First-principles data

crystal, symmetry, case, theory, remark, cell volume per atom [Å^3/atom], experiment
TaNb2P3, #43, "biaxial ε∥ = +0.75%, (001) plane", PET-OMAD-S (machine-learned potential), -, 15.6, -
MoSSe, #187, -, PBE+D3(BJ), -, 18.5, -
fcc iridium, #225, -, DFT (LDA), -, 13.8, volume = 14.15 Å³/atom (diffraction)
Th, Im-3m, -, DFT-r2SCAN, -, 32.3, volume = 34.71 Å³/atom (diffraction)
SrTiO3, Amm2, -, MACE-MPA-0 (machine-learned potential), -, 12.4, SrTiO3 (Pm-3m): volume = 11.85 Å³/atom (diffraction)
InTe, Fm-3m, -, r²SCAN+D3(BJ), -, 29.4, volume = 29.22 Å³/atom (diffraction)
indium(III) fluoride, #167, -, DFT-r2SCAN, -, 14.8, volume = 15.19 Å³/atom (diffraction)
strontium lanthanum gallate, #107, "biaxial ε∥ = +1%, (110) plane", PET-OMat-S (machine-learned potential), -, 13.9, -
scheelite-type KO4I, -, -, DFT-PBEsol, -, 17.4, volume = 17.49 Å³/atom (diffraction)
Na3In2Cl5, C2/m, -, PET-OMat-S (machine-learned potential), -, 27.3, -
rock salt erbium monosulfide, -, -, DFT-PBE, not the ground state, 21.6, volume = 20.15 Å³/atom (diffraction)
AlB3N3P, #156, under 1 GPa, PBE+D3(BJ), -, 8.2, -
Al2AsN, Cm, -1% biaxial strain in the (010) plane, DFT-r2SCAN, -, 15.4, -
Ru3Pt, Imm2, +2.25% biaxial strain in the (001) plane, PET-OMAD-S (machine-learned potential), -, 14.1, -
Mn4FeNiB4, #12, -, SevenNet-l3i5 (machine-learned potential), -, 9.0, -
Pb2Sn4S3Se3, #10, "biaxial ε∥ = +1.6%, (001) plane", DFT-PBEsol, -, 26.1, -
SnGeO4, Cmmm, -, DFT-PBEsol, -, 10.8, -
TaNb3VN5, #8, "biaxial ε∥ = -1.2%, (001) plane", DFT-PBEsol, -, 10.1, -
Co2Ni, #8, -, DFT-PBEsol, -, 10.3, -
IrNiC, Fdd2, -, DFT-PBE, -, 11.3, -
AgCu2Sn, #225, -, PET-MAD-S 1.6 (machine-learned potential), -, 15.7, -
BaSrCoF6, #41, -, PBE+U, -, 17.0, -
CsO3Cl, R3m, +1.5% biaxial strain in the (11-20) plane, DFT-PBE, -, 22.0, "unstrained CsO3Cl (R3m): volume = 19.67 Å³/atom (298 K, diffraction)"
Al2AsSb, #115, uniaxial [100] strain of -1%, DFT-r2SCAN, -, 25.9, -
CdVO3, Pnma, -, PBE+U, -, 14.2, volume = 13.39 Å³/atom (diffraction)
TaNbAsP, #44, "biaxial ε∥ = -2%, (001) plane", DFT-PBE, -, 16.5, -
Mo2CoS4, #12, "biaxial ε∥ = -1.5%, (010) plane", GFN1-xTB (tight binding), -, 15.7, unstrained Mo2CoS4 (C2/m): volume = 15.82 Å³/atom (diffraction)
MgTi2O4, #227, "biaxial ε∥ = +2%, (001) plane", MACE-MPA-0 (machine-learned potential), -, 11.2, -
In3Ga2P5, #160, -, PET-OMat-S (machine-learned potential), -, 24.2, -
hcp Cu, P63/mmc, at 9 GPa, GFN1-xTB (tight binding), -, 12.7, Cu (Fm-3m) at ambient pressure: volume = 11.60 Å³/atom (diffraction)
BeSc2P2S, #187, under 6 GPa, SCAN, -, 19.7, -
PbS2O5, P21/c, +1% biaxial strain in the (001) plane, PET-OMat-S (machine-learned potential), -, 17.6, -